compound, space group, case, method, remark, result, experiment
trigonal Zn2VHf, #156, -, DFT (r2SCAN), -, volume 16 Å³/atom, -
trigonal Ta7IrHf4Ba6Tl6O36, #156, -, DFT (r2SCAN), -, crystallographic density Dx 9.67 g cm⁻³; energy above the convex hull of competing phases 29 meV atom⁻¹; E_coh per atom 6.47 eV atom⁻¹, -
B20 NiSi, P213, "(110) surface, no spin", DFT (r2SCAN), -, work function φ 4.8 eV, NiSi (Pnma): work function = 4.82 eV
orthorhombic TiAgO2, #59, -, r2SCAN+U, -, net magnetic moment μ 0.0 Bohr magnetons per atom, -
monoclinic CuV7K4As8, #5, -, DFT (r2SCAN), -, maximum local moment m_max 1.90 μB; saturation magnetization 0.20 T; absolute DOS spin polarization at EF 96 %, -
rhombohedral Zr2Hf2CN3, #166, -, DFT (r2SCAN), -, volume 12 Å³/atom, -
monoclinic Bi4InCuBa4, #14, -, DFT (r2SCAN), -, volume 39 Å³/atom, -
monoclinic Bi2PoTe2, #12, -, r2SCAN+rVV10, -, volume 36 Å³/atom, -
Ti2VCoZnSi, Cmcm, -, DFT (r2SCAN), the magnetic order is undecided, net magnetic moment μ 0.0 Bohr magnetons per atom, -
CrGe4, Cmmm, -, DFT (r2SCAN), -, "maximum local moment m_max 2.17 μB; saturation magnetization 0.00 T; absolute DOS spin polarization at EF 0.00 %; lowest energy among non-FM spin configurations, referenced to FM -18 meV per magnetic atom", -
SrSn8, P-3m1, -, r2SCAN+rVV10, -, crystallographic density Dx 5.59 g cm⁻³; energy above the convex hull of competing phases 27 meV atom⁻¹; E_coh per atom 3.48 eV atom⁻¹; total density of states (TDOS) at EF 0.05 per eV per atom, -
monoclinic Mg2Ca3As2S2, #12, -, DFT (r2SCAN), -, net magnetic moment μ 0.0 Bohr magnetons per atom, -
Au4PCl, P-3, -, r2SCAN+rVV10, -, net magnetic moment μ 0.0 Bohr magnetons per atom, -
orthorhombic NiZn3Te5, #63, -, r2SCAN+rVV10, -, theoretical band gap 0.0 eV, -
trigonal Mo6AlNiMg3N12, #149, (0001) face, DFT (r2SCAN), -, work function φ 4.1 eV, -
monoclinic diarsenic triselenide, #14, -, r2SCAN+D4, -, volume 27 Å³/atom, volume = 25.62 Å³/atom (diffraction)